* monoclinic Be₃O(BO₃)Br (space group #5): r2SCAN+rVV10 net spin moment 0.00 μB/atom
* rhombohedral RbTl₄Cl₅ (space group #166): r2SCAN+rVV10 enthalpy of formation -1.43 eV per atom
* orthorhombic TaBr₂F₂ (space group #64): r2SCAN+rVV10 crystallographic density Dx 5.29 g cm⁻³, formation energy with respect to competing phases 176 meV per atom, atomisation energy per atom 4.65 eV per atom
* BaReO3N (space group P-1): HSE06 net spin moment 0.00 μB/atom
* tetragonal Ba₃Yb₂O₅Te (space group #123): r2SCAN V/N 20.5 Å³/atom; vs experiment: volume 20.34 Å³/atom (180 K, diffraction)
* Nb3Ni20Be6 (space group Fm-3m): r2SCAN calculated band gap 0.00 eV
* cubic molybdenum(III) bromide (space group #221): r2SCAN+U largest local moment 2.30 μ_B, μ0M 0.00 T, ferromagnetic stabilization energy relative to the lowest competing magnetic order -93 meV per magnetic atom
* tetragonal LaZrSn (space group #139): r2SCAN crystallographic density Dx 6.57 g cm⁻³, formation energy with respect to competing phases 12 meV per atom, atomisation energy per atom 4.97 eV per atom, density of states at the Fermi level 0.46 per eV per atom
* orthorhombic PdPtBe (space group #63): r2SCAN V/N 12.6 Å³/atom
* tetragonal CsMnP (space group #129): r2SCAN+rVV10 largest local moment 3.88 μ_B, μ0M 0.00 T, ferromagnetic stabilization energy relative to the lowest competing magnetic order -465 meV per magnetic atom; vs experiment: ordered moment 3.55 μB (for Mn, at 5 K, by neutron diffraction, on a powder)
* hexagonal K₆HgS₄ (space group #186): HSEsol net spin moment 0.00 μB/atom
* Y2RhAs (space group Cmcm): PBE net spin moment 0.00 μB/atom
* tetragonal KBC₄N₄ (space group #88): r2SCAN crystallographic density Dx 1.48 g cm⁻³, formation energy with respect to competing phases 403 meV per atom, atomisation energy per atom 5.69 eV per atom; vs experiment: density 1.479 g/cm³ (tetragonal, calculated from X-ray cell)
* KNiPt3O8 (space group R-3m): r2SCAN+U crystallographic density Dx 6.45 g cm⁻³, formation energy with respect to competing phases 1 meV per atom, density of states at the Fermi level 0.49 per eV per atom
* orthorhombic Na₂LiNbO₄ (space group #20): r2SCAN net spin moment 0.00 μB/atom
* hexagonal Mg₃B₅C (space group #189): PBE V/N 9.2 Å³/atom